Computed values

SrNbO3 (R-3m) | DFT-r2SCAN | volume per atom 13.2 Å³/atom [observed: SrNbO3 (Pnma): volume 13.07 Å³/atom (diffraction)]
CdHg3ZnSe5 (Imm2) | Stillinger-Weber (force field) | volume per atom 26.9 Å³/atom
LiCaTlSn (F-43m) | PET-MAD-S 1.6 (machine-learned potential) | volume per atom 25.1 Å³/atom
GaAl₂P₃ (P31m) | DFT-HSE06 | volume per atom 20.5 Å³/atom
MgCdCuZn₃O₆ (P3) | r2SCAN+D3(BJ) | volume per atom 12.3 Å³/atom
In₃FeIr₄O₁₄ (R-3m) | DFT-r2SCAN (remark: doubtful) | volume per atom 11.2 Å³/atom
Hf₃S₅Te (P31m) | rVV10 | volume per atom 24.8 Å³/atom
In₅N₂As₂Sb (Cm) | r2SCAN+rVV10 | volume per atom 23.1 Å³/atom
InGa₂AlPN₃ (Cm) | DFT-r2SCAN | volume per atom 14.2 Å³/atom
Ca₂AuBi (Fm-3m) | DFT-PBEsol | volume per atom 26.3 Å³/atom
FePt₅ (P-62m) | DFT-r2SCAN | volume per atom 15.0 Å³/atom
CeU₃B₃C₅ (Pmm2) | DFT-r2SCAN | volume per atom 11.9 Å³/atom
Ca2Ni2Zn (Immm) | DFT-PBEsol | volume per atom 18.4 Å³/atom
V₅W₄Ru (P4/mmm) | r2SCAN+D3(BJ)-ATM | volume per atom 14.1 Å³/atom
Sc2O3 (R-3c) | r2SCAN-L | volume per atom 11.7 Å³/atom [observed: Sc2O3 (Ia-3): volume 11.80 Å³/atom (diffraction)]
ordered MgMo₀.₂₅W₀.₇₅N₂ (Imm2) | DFT-r2SCAN | volume per atom 9.7 Å³/atom
Ga2Al2NP3 (Cm) | r2SCAN+SOC | volume per atom 17.5 Å³/atom
Ag₂CdGeTeS₃ (P1) | DFT-r2SCAN | volume per atom 25.0 Å³/atom
Sr₂RuGa₃ (P6₃/mmc) | r2SCAN+rVV10 | volume per atom 21.2 Å³/atom
FeCu₂Co₂Pt₄ (Cm) | MACE-MPA-0 (machine-learned potential) | volume per atom 13.6 Å³/atom
Ba₂SnPbRh₂Ge₄ (Amm2) | WC | volume per atom 23.2 Å³/atom
NiMoB (P4/nbm) | DFT-r2SCAN | volume per atom 10.4 Å³/atom
Fe₆AlGaB (P-6) | DFT-PBEsol | volume per atom 11.0 Å³/atom
NbRuRhAl (P4mm) | DFT-PBEsol | volume per atom 14.3 Å³/atom
BaRh₃Ge₂ (P6/mmm) | DFT-PBEsol | volume per atom 17.8 Å³/atom
MgLaSn (I4/mmm) | PET-OMat-S (machine-learned potential) | volume per atom 29.0 Å³/atom
Si2As2O (Cmc21) | DFT (LDA) | volume per atom 19.0 Å³/atom
MnRuNiGa (F-43m) | DFT-r2SCAN | volume per atom 12.8 Å³/atom
rutile MgF2 (P42/mnm) | DFT-HSE06 | volume per atom 11.0 Å³/atom [observed: volume 10.73 Å³/atom (diffraction)]
La₃Pt₂Si₄ (C2/m) | PET-OMat-S (machine-learned potential) | volume per atom 22.2 Å³/atom
BeNaAgSnSe4 (I-4) | DFT-r2SCAN | volume per atom 25.2 Å³/atom
Ta2Ru2GaAl (Amm2) | DFT-r2SCAN | volume per atom 15.1 Å³/atom